DFT results

| Compound | Symmetry | System | Theory | Remark | Result | observed |
|---|---|---|---|---|---|---|
| ordered Ba0.5Sr0.5 | Pm-3m | sodium substituting for barium (Na_Ba), 1 in every 16 substituted | PBE | - | cell length a 4.885 Å; mean dopant-site bond length (CN = 8) 4.117 Å; volume change per atom -1.086 % | - |
| ordered InP0.5As0.5 | R3m | (11-20) surface plane, 8.6-Å-thick slab | r²SCAN | - | electron affinity χ 4.01 eV | - |
| Li2Ag | R3m | (11-20) surface, 5.9 Å film | PBEsol | doubtful: it includes the strain energy of another functional's geometry | E_surf 0.61 J m-2 | - |
| BaBiLi | P-62m | - | PBE | - | volume per atom 34.3 Å^3/atom | - |
| lanthanum aluminate | I4/mcm | (100) surface plane, 10.8-Å-thick slab | HSE06@PBE | - | VBM depth below vacuum 7.33 eV | - |
| L10 NiPt | - | neutral vacant nickel site (Va_Ni), 32 atoms per supercell | PBEsol | - | avg. 1NN radial relaxation around the defect (+ outward, − inward) -0.023 Å; max. displacement of host atoms 0.037 Å | - |
| PtS2 | P-3m1 | - | r2SCAN+rVV10 | doubtful: it relaxed to a cell whose proportions differ from the given one's by over 8% | volume per atom 18.7 Å^3/atom | volume 18.26 Å³/atom (diffraction) |
| ordered Sc0.5Al0.5N | P3m1 | oxygen substituting for nitrogen (O_N) (next to 3 Al and 1 Sc), 1 in every 18 substituted | PBEsol | doubtful | total spin magnetic moment of the cell 0.481 μ_B; largest atomic spin magnetic moment 0.060 μ_B | - |
| Al3AsP2 | I-4m2 | - | HSE06@PBE | - | calculated Eg 2.21 eV | - |
| ordered W0.5Mo0.5Si2 | Cmme | (110) surface plane, 5.9-Å-thick slab | rev-vdW-DF2 | doubtful: it includes the strain energy of another functional's geometry | E_surf 2.60 J m-2 | - |
| Ga3AsN2 | Cmc21 | neutral F interstitial, 36-atom cell, from the pure elements | r2SCAN+D3(BJ) | doubtful: it includes the strain energy of another functional's geometry | formation enthalpy -1.06 eV | - |
| CoHf3Hg2Y3 | Amm2 | neutral cobalt-on-mercury antisite defect (Co_Hg), 27-atom supercell, elemental reference states | r²SCAN | doubtful: it includes the strain energy of another functional's geometry | formation enthalpy 0.78 eV | - |